First-principles data

crystal & space group & case & theory & result & lab value \\
\hline
Rb4InHfZr2SbO12 & #156 & - & G0W0 from r2SCAN (with r2SCAN's spin-orbit coupling added) & calculated lowest direct G₀W₀ quasiparticle gap including SOC 5.33 eV; smallest vertical gap minus band gap by single-shot GW including spin-orbit effects 0.00 eV & - \\
cubic double perovskite Ba2ScTaO6 (100) & - & - & DFT-r2SCAN & surface energy 1.23 J m-2 & - \\
CeTh7O16 & R-3m & - & DFT-r2SCAN & bulk elastic modulus 198 GPa & - \\
BaCaTe2 & R-3m & - & an optimally tuned hybrid (PBE-based) & tuned amount of Fock exchange in the short range 40.8 %; Wannier spread Ω of the orbital used for tuning 3.20 Å² & - \\
BaGe2 & P4332 & - & DFT-r2SCAN & D_calc 5.60 g/cm3; decomposition energy ΔE_d (compound minus competing phases) 50 meV per atom; cohesive energy 3.85 eV/atom & BaGe2 (orthorhombic BaSi2 type, Pnma): density = 5.14 g/cm³ \\
Sc3Cu3Sb4 & #220 & - & DFT-r2SCAN & net spin moment 0.00 Bohr magnetons per atom & - \\
Cu6AuO8 & #71 & - & DFT-r2SCAN & net spin moment 0.07 Bohr magnetons per atom & - \\
Li5IrPd4In6 (110) & #216 & - & r2SCAN+rVV10 & surface energy 1.10 J m-2 & - \\
GaAl6Sb7 & P63 & - & HSE06 with spin-orbit coupling & ΔE_g (smallest vertical gap minus band gap, HSE06 with SOC) 0.00 eV; decrease in the HSE06 bandgap on including SOC 0.24 eV & - \\
Cs2CaH2F2 & #139 & - & DFT-HSE06 & calculated VBM–CBM gap 4.59 eV & - \\
K2NaVSe4 & #70 & - & r2SCAN+rVV10 & E_form -1.16 eV/atom & - \\
FeCo2Si3 (012) & #19 & - & DFT-r2SCAN & WF 4.82 eV & - \\
LiZn6Al17Te32 & #1 & - & derived from HSE06, and from the study of doping limits (r2SCAN, against HSE06's band edges) & width of the Fermi-level window between the doping limits 0.41 eV & - \\
Hf4ZrC4N & C2/m & - & DFT-r2SCAN & bulk elastic modulus 250 GPa & - \\
Cs2CuBi & #63 & - & r2SCAN+rVV10 & net spin moment 0.00 Bohr magnetons per atom & - \\
Sb2Se2S & R-3m & - & HSE06+D3 & calculated VBM–CBM gap 0.00 eV & Sb2Se2S (alloy, Pnma): band gap = 1.25 eV (nanostructure, optical absorption) \\
Cu7Ag (111) & #47 & - & DFT-r2SCAN & surface energy 1.48 J m-2 & - \\
Al8Sb2Te9 & #4 & - & r2SCAN+rVV10 & D_calc 4.50 g/cm3; decomposition energy ΔE_d (compound minus competing phases) 26 meV per atom; cohesive energy 3.48 eV/atom & - \\
magnesium sulphate & #167 & - & DFT-r2SCAN & electronic part of the relative permittivity at the r²SCAN level 2.38 & - \\
Sc2InS & #166 & - & DFT-r2SCAN & E_form -1.32 eV/atom & - \\
W3SeF16 & #2 & - & DD-RSH-CAM with spin-orbit coupling & calculated VBM–CBM gap 3.87 eV & - \\
Dy2Pt2O7 & #74 & - & DFT-r2SCAN & rigidity modulus 100 GPa; elastic modulus (E) 259 GPa & - \\
Ru3IrTe8 & #148 & - & DFT-r2SCAN & rigidity modulus 86 GPa; elastic modulus (E) 208 GPa & - \\
Pd3PbSnGe & #62 & - & DFT-r2SCAN & volume per atom 19.2 Å^3/atom & - \\
Hf7Nb2N9 & #107 & - & DFT-r2SCAN & volume per atom 11.4 Å^3/atom & - \\
Ni6IrZn3Al2 (02-1) & #1 & spin-restricted & DFT-r2SCAN & surface energy 1.86 J m-2 & - \\
NiRh3Si4 & #146 & - & DFT-r2SCAN & rigidity modulus 87 GPa; elastic modulus (E) 233 GPa & - \\
CeThZr4N8 (011) & #38 & - & DFT-r2SCAN & surface energy 1.64 J m-2 & - \\
CrV2Te3 (110) & #63 & - & RPBE & energy of hydrogen adsorption with the revised Perdew–Burke–Ernzerhof (RPBE) functional -0.47 eV & - \\
Y3InS6 & #206 & - & DFT-HSE06 & calculated VBM–CBM gap 1.85 eV & - \\
Cs2InIrTe2Se2 & R-3m & - & DFT-HSE06 & calculated E_g (direct) 1.21 eV; calculated E_gap with SO coupling 0.85 eV & - \\
Rh3In5SiTe & #42 & - & DFT-PBEsol & E_form -0.38 eV/atom & - \\